Computed values

Q: What does GGA-PBE give for Ni9Pb2Sm (I41/amd, tetragonal)?
A: The heat of formation is 0.03 eV/atom.

Q: What does r²SCAN give for W2Mo (P-3m1)?
A: The atomic volume is 15.9 Å³ per atom.

Task: estimate the GGA-PBE result for HfLiSeTe (R3m, rhombohedral) (at 8 GPa).
Answer: atomic volume 19.9 Å³ per atom

Q: What does optB86b-vdW give for ordered Sn0.125Ge0.875 (P3m1, trigonal)?
A: The atomic volume is 25.3 Å³ per atom.

Q: What does GGA-PBE give for ordered Si0.5Ge0.5 (Amm2, orthorhombic) (-1.2% biaxial strain in the (100) plane)?
A: The lattice parameter along the a axis is 3.995 Å, the lattice parameter b is 7.839 Å, the c lattice constant is 11.08 Å, the mass density is 3.855 g/cm3, the average nearest-neighbor distance is 2.387 Å and the shortest Si–X distance (X in the first shell) is 2.355 Å.

Task: estimate the GGA-PBE result for a 2D form of ordered GeS0.5Se0.5.
Answer: electron affinity 3.34 eV

Task: estimate the GGA-PBE result for NiSe (nickel monoselenide) (P63/mmc, hexagonal) (on the lattice of NiS).
Answer: magnetization M 0.00 μB per atom

Task: estimate the r²SCAN result for LiSiY (P-62m, hexagonal) (remark: doubtful).
Answer: DOS near EF (about ±0.2 eV) 0.079 states/eV per atom

Task: estimate the GGA-PBE result for B2Mn5Pd5 (I-4, tetragonal).
Answer: heat of formation -0.11 eV/atom

Task: estimate the GGA-PBEsol result for ordered Si0.5Sn0.5 (R3m, rhombohedral).
Answer: calculated direct band gap 0.305 eV

Task: estimate the GGA-PBEsol result for AgCuInSn (Pm, monoclinic) (+2.4% biaxial strain in the (001) plane, other dimensions held) (remark: doubtful).
Answer: E_strain 8.251 meV/atom and half-trace of the in-plane stress tensor (compression negative) 3.914 GPa

Q: What does GGA-PBE give for AlCs2H6Na (Fm-3m, cubic)?
A: The atomic volume is 16.3 Å³ per atom.

Task: estimate the SevenNet-l3i5 (machine-learned potential) result for layered perovskite SRO214.
Answer: atomic volume 14.1 Å³ per atom
When Sr2RuO4 (I4/mmm) is measured, the volume is 13.60 Å³/atom (diffraction).

Task: estimate the revPBE result for GaBP2 (P3m1) (remark: without LO-TO splitting).
Answer: highest-frequency Γ mode without LO–TO splitting 689 cm-1

Task: estimate the GGA-PBEsol result for Ca2O6PbZr (P4/mmm, tetragonal).
Answer: atomic volume 14.2 Å³ per atom

Task: estimate the PET-OMat-S (machine-learned potential) result for CoIr2Si6 (Immm, orthorhombic) (remark: without LO-TO splitting).
Answer: highest-frequency Γ mode without LO–TO splitting 393 cm-1